First-principles data

Within the learned potential PET-MAD, at its own relaxed structure and not DFT's, Pt$_3$Au$_4$O$_8$ [R$\bar{3}$m] is found to have a volume in a learned potential, at its own relaxed structure of 13.53 Å³ per atom, a formation energy in a learned potential, at its own relaxed structures of -0.335 eV per atom and an energy above rivals in a learned potential, at its own relaxed structures of 61 meV per atom.

YMg$_3$N$_3$ [Cmcm] was studied in the learned potential PET-MAD, at its own relaxed structure and not DFT's, where its volume in a learned potential, at its own relaxed structure equals 12.60 Å³ per atom, its formation energy in a learned potential, at its own relaxed structures equals -1.042 eV per atom and its energy above rivals in a learned potential, at its own relaxed structures equals 183 meV per atom.

Ti2Zn2Sn [P4/m] was studied in the learned potential PET-MAD, at its own relaxed structure and not DFT's, where its volume in a learned potential, at its own relaxed structure equals 16.73 Å³ per atom, its formation energy in a learned potential, at its own relaxed structures equals -0.249 eV per atom and its energy above rivals in a learned potential, at its own relaxed structures equals 98 meV per atom.

Within the learned potential PET-MAD, at its own relaxed structure and not DFT's, LiBiO$_2$ [P4/nmm] is found to have a volume in a learned potential, at its own relaxed structure of 16.77 Å³ per atom, a formation energy in a learned potential, at its own relaxed structures of -1.340 eV per atom and an energy above rivals in a learned potential, at its own relaxed structures of 263 meV per atom. Experimentally, LiBiO2 (Ibam) has a volume of 14.51 Å³/atom (diffraction).

Within the learned potential PET-OMATPES, at its own relaxed structure and not DFT's, CrS$_2$ [C2/m] is found to have a volume in a learned potential, at its own relaxed structure of 18.10 Å³ per atom, a formation energy in a learned potential, at its own relaxed structures of -0.908 eV per atom and an energy above rivals in a learned potential, at its own relaxed structures of 22 meV per atom.

Ba$_2$CaRuSb$_3$ [Cm] was studied in the learned potential PET-MAD, at its own relaxed structure and not DFT's, where its volume in a learned potential, at its own relaxed structure equals 32.92 Å³ per atom, its formation energy in a learned potential, at its own relaxed structures equals -0.808 eV per atom and its energy above rivals in a learned potential, at its own relaxed structures equals 229 meV per atom.

MoIrAl3 [Fm-3m] was studied in the learned potential PET-MAD, at its own relaxed structure and not DFT's, where its volume in a learned potential, at its own relaxed structure equals 14.73 Å³ per atom, its formation energy in a learned potential, at its own relaxed structures equals -0.526 eV per atom and its energy above rivals in a learned potential, at its own relaxed structures equals 126 meV per atom.

Within the learned potential PET-OMATPES, at its own relaxed structure and not DFT's, AuVO4 [P4/n] is found to have a volume in a learned potential, at its own relaxed structure of 15.45 Å³ per atom, a formation energy in a learned potential, at its own relaxed structures of -1.417 eV per atom and an energy above rivals in a learned potential, at its own relaxed structures of 21 meV per atom.

Within the learned potential PET-MAD, at its own relaxed structure and not DFT's, HfCu$_2$ [I4/mmm] is found to have a volume in a learned potential, at its own relaxed structure of 15.00 Å³ per atom, a formation energy in a learned potential, at its own relaxed structures of -0.135 eV per atom and an energy above rivals in a learned potential, at its own relaxed structures of 44 meV per atom.

LaO$_2$ [P$\bar{1}$] was studied in the learned potential PET-MAD, at its own relaxed structure and not DFT's, where its volume in a learned potential, at its own relaxed structure equals 17.75 Å³ per atom, its formation energy in a learned potential, at its own relaxed structures equals -3.062 eV per atom and its energy above rivals in a learned potential, at its own relaxed structures equals 102 meV per atom.

Zn$_3$As$_2$ [P6$_3$/mmc] was studied in the learned potential PET-MAD, at its own relaxed structure and not DFT's, where its volume in a learned potential, at its own relaxed structure equals 20.61 Å³ per atom, its formation energy in a learned potential, at its own relaxed structures equals -0.186 eV per atom and its energy above rivals in a learned potential, at its own relaxed structures equals 44 meV per atom. In the lab, Zn3As2 (Pn-3m) shows a volume of 19.61 Å³/atom (diffraction). In the lab, Zn3As2 (tetragonal) shows a formation enthalpy of -134.7 kJ/mol (298 K).

Within the learned potential PET-MAD, at its own relaxed structure and not DFT's, Nb$_3$B [P4$_2$/n] is found to have a volume in a learned potential, at its own relaxed structure of 15.01 Å³ per atom, a formation energy in a learned potential, at its own relaxed structures of -0.325 eV per atom and an energy above rivals in a learned potential, at its own relaxed structures of 132 meV per atom.